Simulation summary

PET-OMAD-S (machine-learned potential) predicts that wurtzite GaN (P6_3mc) (+1.2% [1-100] uniaxial strain) (remark: without LO-TO splitting) has a top optical phonon of 672 cm⁻¹. As measured, unstrained GaN (P63mc) has a highest zone-centre phonon of 692 cm⁻¹ (300 K, inelastic x-ray scattering).
MACE-MPA-0 (machine-learned potential) predicts that Na3Zr3In2C2 (P-4m2) (remark: without LO-TO splitting) has a top optical phonon of 453 cm⁻¹.
GFN1-xTB (tight binding) predicts that Si-II (+1.5% [110] uniaxial strain) (remark: without LO-TO splitting) has a top optical phonon of 284 cm⁻¹. Experimentally, unstrained Si (Fd-3m) has a highest zone-centre phonon of 520 cm⁻¹ (Raman scattering).
PBEsol predicts that 3C-SiC (F-43m) (+1% biaxial strain in the (111) plane) (remark: without LO-TO splitting) has a top optical phonon of 783 cm⁻¹. In the lab, unstrained SiC (3C (zinc blende), F-43m) shows a highest zone-centre phonon of 797.5 cm⁻¹ (292 K, FTIR reflectance).
PBEsol gives tetragonal Pt2Si (+0.5% equibiaxial strain in (001)) (remark: without LO-TO splitting) a top optical phonon of 341 cm⁻¹.
AM05 predicts that ZrGeO4 (Cmmm) (remark: without LO-TO splitting) has a top optical phonon of 767 cm⁻¹. In experiments on ZrGeO4 (I41/a), the highest zone-centre phonon is 802 cm⁻¹ (powder, Raman spectroscopy).
PBE predicts that Zr3Te2S (R32) (+0.8% biaxial strain in the (0001) plane) (remark: without LO-TO splitting) has a top optical phonon of 245 cm⁻¹.
SevenNet-l3i5 (machine-learned potential) gives KNa2AsO4 (I-42m) (remark: without LO-TO splitting) a top optical phonon of 755 cm⁻¹.
PBE gives In2GaPAs2 (Imm2) (remark: without LO-TO splitting) a top optical phonon of 303 cm⁻¹.
MACE-MPA-0 (machine-learned potential) gives Li2CdSnPb2 (R3m) (remark: without LO-TO splitting) a top optical phonon of 263 cm⁻¹.
rev-vdW-DF2 gives ReSSe (R3m) (remark: without LO-TO splitting) a top optical phonon of 360 cm⁻¹.
PET-OMat-S (machine-learned potential) gives Ti2C (R-3m) (remark: without LO-TO splitting) a top optical phonon of 647 cm⁻¹.